Within RPBE, ZrO2 in P42/nmc (-1.5% biaxial strain in the (100) plane) is found to have a computed smallest direct gap of 4.122 eV. Experimentally, ZrO2 (tetragonal, P42/nmc) has a smallest direct gap of 5.87 eV (film, nanostructure, 5 nm layers in Al2O3 nanolaminate, Al2O3 absorption subtracted, optical transmission and reflection).
Within HSE06@PBE, orthorhombic ordered Si0.5Ge0.5C7 in Imm2, no. 44 (ε_biax = +0.75% in the (100) plane) is found to have a computed smallest direct gap of 2.365 eV.
cubic ordered AlAs0.5P0.5 in F-43m, no. 216 was studied in HSE06@PBE, where its computed smallest direct gap equals 2.086 eV.
Within PBEsol, orthorhombic Pb3SnTi2O9 in Pmm2, no. 25 is found to have a computed smallest direct gap of 1.998 eV.
trigonal Al5InN6 in P-3m1, no. 164 was studied in PBE+D4, where its computed smallest direct gap equals 3.290 eV.
wurtzite zinc monosulfide in P6_3mc, no. 186 was studied in HSE06@PBE, where its computed smallest direct gap equals 3.373 eV. Experiment gives it a band gap of 3.87 eV.
trigonal Sb2AlAs3 in P3m1, no. 156 was studied in HSE06+D3(BJ), where its computed smallest direct gap equals 0.293 eV.
Within LDA, tetragonal Pb2GaSbO6 in P4/mmm, no. 123 is found to have a computed smallest direct gap of 0.443 eV.
chalcopyrite copper thiogallate was studied in optB88-vdW, where its computed smallest direct gap equals 0.469 eV. In experiments on CuGaS2 (I-42d), the band gap is 2.5 eV (chalcopyrite, 298 K, direct).
monoclinic Li2ZnO2 in P2_1/c, no. 14 was studied in PW91, where its computed smallest direct gap equals 2.344 eV.
Within PBE, trigonal ordered CdS0.5Se0.5 in P3m1, no. 156 (ε_biax = +1.6% in the (10-10) plane) is found to have a computed smallest direct gap of 0.509 eV.
trigonal Cd3HgZn2Se6 in P3m1, no. 156 (+1.5% equibiaxial strain in (0001), other strain components zero) was studied in vdW-DF-cx (remark: doubtful: the gap is so narrow that the bands may be crossed or inverted), where its computed smallest direct gap equals 0.051 eV.
trigonal ordered Ge0.75Si0.25 in P3m1, no. 156 was studied in PBEsol (remark: doubtful: the gap is so narrow that the bands may be crossed or inverted), where its computed smallest direct gap equals 0.134 eV.
monoclinic AlGa5As6 in Cm, no. 8 was studied in HSE03, where its computed smallest direct gap equals 1.029 eV.
Within GW (G0W0 from LDA), cubic tungstia (+2% [001] uniaxial strain) is found to have a computed smallest direct gap of 2.172 eV. Measurements on unstrained WO3 (P21/c) find a smallest direct gap of 3.5 eV (direct optical gap, photoelectrochemical).
Within PBEsol, spinel trigermanium tetranitride is found to have a computed smallest direct gap of 2.137 eV.